Compound & Space group & Functional & Result & measured \\
\hline
(0 4 1)-oriented Sr3Zn2 surface & Cmmm & r²SCAN & γ_surf 0.49 J/m^2 & - \\
Sc5P4S & I4/m & r²SCAN & crystallographic density D_x 3.40 g/cm^3; decomposition energy (negative if stable) -1 meV/atom; E_coh 5.49 eV per atom; D(E_F) 0.19 per eV per atom & - \\
Co2Ni4Cu & R-3m & r²SCAN & average volume per atom 10.7 Å³ per atom & - \\
Ca3Al2O6 & I4/mmm & a photodiode's simulation (drift-diffusion, with HSE06's gap and AMSET on r2SCAN's bands) & bandwidth (BW) as a photodiode 2.09 GHz; bandwidth-efficiency product 2.09 GHz; photodiode saturation current density 223.6 A/cm²; QE at 193 nm 100 % & - \\
(1 0 1)-oriented YOsSi surface & Pnma & r²SCAN & γ_surf 1.28 J/m^2 & - \\
calcium bismuth tantalate (CaBi2Ta2O9) & Cmc21 & strained cells' levels (r2SCAN, without spin-orbit coupling) & hole deformation potential Ξ_h 1.7 eV & - \\
YTi2O5 & Pmn21 & HSE06 & Λ_50 at 300 K (phonon BTE, HSE06) 13.0 nm; relative contribution of four-phonon processes to the scattering of heat-carrying modes at 300 K, from the Boltzmann transport equation with HSE06 4.9 %; proportion of κ_lat remaining with grain-boundary scattering in 50 nm grains at 300 K (HSE06 hybrid functional) 73.2 % & - \\
BaCuO2(O2) & P-1 & r2SCAN+U & formation energy from the elements -1.32 eV per atom & - \\
Li3SbO4 & P2/c & Boltzmann equation in r2SCAN+rVV10 & coherence fraction κ_C/(κ_P + κ_C) at 300 K from r2SCAN BTE calculations 9.63 %; anisotropy factor κ_lat(max)/κ_lat(min) at T = 300 K from the BTE with the r2SCAN meta-GGA 1.38; lowest directional κ_L at 300 K (r2SCAN, phonon BTE) 4.41 W/m-K; r2SCAN Boltzmann-equation mean phonon linewidth relative to frequency at 300 K 3.33 %; average κ_lat (r2SCAN+vdW, 300 K) 5.12 W/m-K & - \\
(0 1 0)-oriented Cs3AlO3 surface & P21/c & r²SCAN & γ_surf 0.15 J/m^2 & - \\
zirconium tungstate (ZrW2O8) & C2/c & r2SCAN+rVV10 & average volume per atom 12.7 Å³ per atom & ZrW2O8 (P213): volume 17.44 Å³/atom (diffraction) \\
Ag2HgSiSe4 & Pc & r2SCAN+rVV10 & formation energy from the elements -0.30 eV per atom & - \\
Bi2TeSe2 & Pnma & r²SCAN & ion-clamped dielectric constant (r²SCAN) 16.25 & - \\
α-cesium monoantimonide & - & r²SCAN & theoretical Kane energy at the minimum direct band gap 0.00 eV & - \\
YCu2Si2 & I4/mmm & PBEsol & crystallographic density D_x 5.92 g/cm^3; decomposition energy (negative if stable) -102 meV/atom; D(E_F) 0.24 per eV per atom & - \\
silicon monotelluride (SiTe) & Cmc21 & Boltzmann equation in r2SCAN+D4 & coherence fraction κ_C/(κ_P + κ_C) at 300 K from r2SCAN BTE calculations 0.24 %; average κ_lat (r2SCAN+vdW, 300 K) 9.7 W/m-K; r2SCAN Boltzmann-equation mean phonon linewidth relative to frequency at 300 K 0.79 %; lowest directional κ_L at 300 K (r2SCAN, phonon BTE) 1.34 W/m-K; anisotropy factor κ_lat(max)/κ_lat(min) at T = 300 K from the BTE with the r2SCAN meta-GGA 10.59 & - \\